At the PBEsol level, BiIn<sub>2</sub>AgI<sub>6</sub> [R3, No. 146] shows a ΔE<sub>f</sub> of -0.54 eV atom⁻¹.
At the AM05+U level, rhombohedral perovskite CuLaO<sub>3</sub> (-1.5% biaxial strain in the (10-10) plane, other dimensions held) shows a N(E) within ~0.2 eV of E<sub>F</sub> of 0.290 states/eV per atom.
When MgSiO3 (R-3) is measured, the highest zone-centre phonon is 802 cm⁻¹ (powder, 293 K, Raman spectroscopy). At the r2SCAN level, post-perovskite magnesium metasilicate (remark: without LO-TO splitting) shows a highest-frequency Γ mode without LO–TO splitting of 828 cm⁻¹.
According to PET-OMat-S (machine-learned potential), Ga<sub>3</sub>In<sub>2</sub>AgS<sub>4</sub>Se<sub>4</sub> [P2, No. 3] has an isotropic shear modulus μ (Hill approximation) of 16.68 GPa, a VRH-averaged elastic modulus E of 42.62 GPa, a highest Γ-point phonon frequency of the simulation cell of 317.1 cm⁻¹, an energy relative to the composition-weighted average of AgIn<sub>5</sub>S<sub>4</sub>Se<sub>4</sub> and AgGa<sub>5</sub>S<sub>4</sub>Se<sub>4</sub> in their P-42m forms of 8.294 meV per atom, a ν (Hill average) of 0.277 and a longitudinal wave speed c<sub>L</sub> in a polycrystal of 3.452 km s⁻¹.
According to BLYP, B19 PtTi [Pmma, No. 51] (+4.5% uniaxial strain along [001]) has a N(E) within ~0.2 eV of E<sub>F</sub> of 1.058 states/eV per atom, a ⟨v<sub>F</sub>⟩ of 3.192 10⁵ m/s, an E<sub>strain</sub> of 16.70 meV per atom and a longitudinal stress in uniaxial tension (+) or compression (−) of 7.162 GPa.
At the OFR2 level, Ir<sub>2</sub>PdSi<sub>2</sub> [P-3m1, No. 164] shows a N(E) within ~0.2 eV of E<sub>F</sub> of 0.549 states/eV per atom.
According to r2SCAN-L, Al<sub>4</sub>RhCu<sub>3</sub> [Im-3m, No. 229] has a calculated bandgap of 0.00 eV.
At the rVV10 level, SnC2N2Te2 [P-1] shows an electron band mass of 1.01 m_e.
As measured, BaAl2O4 (P63) has an optical gap of 6.5 eV (roughly, at 10 K, by ultraviolet excitation spectroscopy, on a powder). According to HLE17, BaAl2O4 [P6322] has a calculated direct band gap of 5.696 eV.
At the TASK level, In<sub>2</sub>CaBaAsP [C2/m, No. 12] shows a directional harmonic mean hole mass ⟨1/m<sub>h</sub>*⟩⁻¹ of 0.640 m_e.
According to r2SCAN, HgRuSrH<sub>6</sub> [R3m, No. 160] has a lowest zone-centre optic mode frequency (negative when imaginary) of 35.07 cm⁻¹.
According to rigid-ion Morse (force field), ordered Sr<sub>0.5</sub>Ca<sub>0.5</sub>O [P4/mmm, No. 123] has a lowest zone-centre optic mode frequency (negative when imaginary) of 124.3 cm⁻¹.
According to PBEsol, Fr5CuO2Se [P4/mmm] (on the lattice of Fr5CuO2Po) (remark: without LO-TO splitting) has a highest-frequency Γ mode without LO–TO splitting of 589 cm⁻¹.
At the r2SCAN level, Nb<sub>2</sub>YGe<sub>2</sub> [I4/mmm, No. 139] (on the lattice of YV2Ge2) shows a lowest zone-centre optic mode frequency (negative when imaginary) of 160.5 cm⁻¹.
According to OFR2, In2GaP3 [R3] has a ΔE<sub>f</sub> of -0.33 eV atom⁻¹.
According to HSE06, Cd2HgZnSe4 [Cm] has a volume per atom of 27.5 A^3/atom.
According to GW (G₀W₀@r2SCAN), ScYCs<sub>2</sub>S<sub>4</sub> [P-3m1, No. 164] has a calculated direct band gap of 4.337 eV.
Measurements on CuKO (I-4m2) find a volume of 19.82 Å³/atom (diffraction). At the r2SCAN level, CuKO [Cmcm, No. 63] shows a volume per atom of 21.3 A^3/atom.
According to HSE03, Si<sub>5</sub>CGe<sub>4</sub> [I-4m2, No. 119] has a calculated bandgap of 0.00 eV.
According to r2SCAN, Lu2B2O4SeS [Cm] has an average distance from the Lu site to its first coordination shell of 2.549 Å.
At the PBEsol level, ordered CdI<sub>1.5</sub>Cl<sub>1.5</sub> [C2, No. 5] (+1% biaxial strain in the (001) plane) shows a volume per atom of 42.7 A^3/atom.
At the r2SCAN level, Ni<sub>2</sub>Gd [Fd-3m, No. 227] shows a N(E) within ~0.2 eV of E<sub>F</sub> of 0.463 states/eV per atom and a largest atomic spin magnetic moment of 7.089 Bohr magnetons.
At the HSE06 level, BaCuNiGa [R3m] shows a N(E) within ~0.2 eV of E<sub>F</sub> of 0.580 states/eV per atom and a ⟨v<sub>F</sub>⟩ of 4.949 10⁵ m/s.
At the PBEsol level, A15 AuV<sub>3</sub> (-2.4% biaxial strain in the (001) plane) shows an E<sub>strain</sub> of 21.70 meV per atom and a mean in-plane stress (negative in compression) of -11.28 GPa.